DFT results

* NbWMoS6 in Cm, (010)-plane biaxial strain: -3%: r2SCAN+D3(BJ) maximum first-shell bond length around molybdenum 2.414 Å, (010) out-of-plane strain 1.028 %
* HfZr2TiSi4 in Pmm2: GGA-PBEsol electronic DOS in a window of about ±0.2 eV centered on the Fermi energy 0.420 states/eV per atom
* CaZn5O6 in P3m1: GGA-PBEsol average electron effective mass 0.20 m0
* MoZr2TiSi8 in Amm2, +2.4% shear deformation between [100] and [001]: GGA-PBEsol electronic DOS in a window of about ±0.4 eV centered on the Fermi energy 0.452 states/eV per atom, E_strain 2.744 meV atom⁻¹, shear stress 2.449 GPa
* simple cubic Ge in Pm-3m: DFT-LDA C44 12.72 GPa, Poisson's ratio from the Hill-averaged bulk and shear moduli 0.352, polycrystalline P-wave velocity 4.340 km s⁻¹, transverse wave speed cT in a polycrystalline solid 2.072 km s⁻¹, ΘD (elastic) 261.1 K [experiment: Ge (Fd-3m): Poisson's ratio 0.207 (isotropic average of measured elastic constants), longitudinal speed of sound 5.18 km/s (293 K), transverse speed of sound 3.1 km/s (293 K); Ge (diamond structure, Fd-3m): Debye temperature 370 K (approximate value)]
* Si4C3Ge in Cm, -4.5% uniaxial strain along [100]: GGA-PBEsol a 11.76 Å, b-axis length 3.239 Å, c-axis length 5.719 Å, theoretical density 3.725 g/cm³, average distance from each atom to its closest neighbor 1.939 Å, minimum first-shell coordination distance d_min of Si 1.864 Å
* Cd3TeS2 in Cmc21, +1.2% uniaxial strain along [100]: r2SCAN meta-GGA volume per atom 28.5 Å3/atom
* TiMoCN in P3m1, uniaxially strained by +0.5% along [1-100]: CHGNet 0.3.0 (machine-learned potential) E_strain 0.031 meV atom⁻¹, tension-positive uniaxial stress 0.892 GPa
* Cr2ZrTiN4 in Pmm2, +0.5% uniaxial strain along [010]: MACE-MPA-0 (machine-learned potential) volume per atom 9.7 Å3/atom
* Cd2HgZn3Te6 in P3m1: GGA-PBEsol theoretical density 6.171 g/cm³, average distance from each atom to its closest neighbor 2.699 Å, a 4.428 Å, c-axis length 21.98 Å, avg. NN distance at the Te site (4 neighbors) 2.726 Å
* Si5C3 in Pm, at 3 GPa: LAK electronic DOS in a window of about ±0.2 eV centered on the Fermi energy 0.219 states/eV per atom
* SnZn2S3 in P3m1: GGA-PBEsol average electron effective mass 0.61 m0
* W2MoO9 in Cmmm, under uniaxial strain of +1.6% in the [001] direction, other dimensions fixed: GGA-PBE (remark: doubtful: the gap is so narrow that the bands may be inverted) orientationally averaged effective hole mass (harmonic average) 1.950 m0
* MnCoNi2 in C2/m: DFT-LDA electronic DOS in a window of about ±0.2 eV centered on the Fermi energy 1.595 states/eV per atom, mean Fermi velocity ⟨vF⟩ 2.111 10⁵ m/s, degree of spin polarisation around EF -17.33 %, maximum spin magnetic moment on a single atom 0.592 μB
* GeSi3 in R3m: SevenNet-0 (machine-learned potential) volume per atom 21.1 Å3/atom
* SnSSe in P2/m: GGA-PBEsol calculated band gap Eg 0.65 eV [experiment: SnSSe (alloy, P-3m1): band gap 1.59 eV (nanostructure, diffuse reflectance)]
* ScNi5 in P6/mmm, uniaxially strained by -1.6% along [0001]: PET-OMat-S (machine-learned potential) volume per atom 12.7 Å3/atom [experiment: unstrained ScNi5 (P6/mmm): volume 12.34 Å³/atom (diffraction)]
* Zn4SeTe3 in R3m, uniaxially strained by +1.5% along [0001]: GGA-PBE avg. transverse strain εT -0.331 %
* TaMoS4, 2D sheet: GGA-PBE work function φ 5.94 eV
* W3CrO12 in Pmm2: GGA-PBE heat of formation -1.97 eV per atom
* NbSeTe, 2D sheet: GGA-PBEsol average distance from each atom to its closest neighbor 2.650 Å, thickness between the outermost atoms 3.492 Å, a 3.529 Å, avg. NN distance at the Nb site (6 neighbors) 2.686 Å
* low cristobalite (SiO2), (001)-plane biaxial strain: -0.75%: rigid-ion Morse (force field) volume per atom 13.1 Å3/atom [experiment: unstrained SiO2 (P41212): volume 14.11 Å³/atom (10 K, diffraction)]
* InBeAs in P63/mmc: GGA-PBE volume per atom 21.0 Å3/atom
* Ba2ZrTiO6 in Fm-3m: DFT-LDA volume per atom 13.3 Å3/atom
* Pb2TeSe in Pmc21: vdW-DF-C09 highest zone-center phonon frequency of the computed cell 129.2 cm^-1
* MgZnAl4O8 in F-43m, +1.5% (111) biaxial strain, out-of-plane dimension fixed: HSE06@PBE calculated band gap Eg 6.02 eV
* Ag2TaSbO6 in R-3: HSE06@PBE calculated lowest direct bandgap 3.451 eV
* Mg2CdHgTe4 in Cm, +1.5% (001) biaxial strain, out-of-plane dimension fixed: GGA-PBEsol average electron effective mass 0.09 m0
* Ga3P2Sb in P3m1, (0001)-plane biaxial strain: -3%: GGA-PBEsol electronic DOS in a window of about ±0.2 eV centered on the Fermi energy 0.120 states/eV per atom, E_strain 21.34 meV atom⁻¹, mean biaxial stress (tension positive) -4.856 GPa
* antifluorite Li2Te in Fm-3m, at 6 GPa: r2SCAN meta-GGA static k value 6.8
* AlPS4 in P-42c, +1% biaxial strain in the (001) plane: PET-MAD-S 1.6+D3(BJ) (machine-learned potential) E_strain 0.955 meV atom⁻¹, mean biaxial stress (tension positive) 0.619 GPa
* Ru2Ge3 in P-4c2, (001)-plane biaxial strain: +0.75%: mBJ calculated band gap Eg 0.28 eV [experiment: unstrained Ru2Ge3 (high-temperature, P-4c2): band gap 0.34 eV (thermal gap)]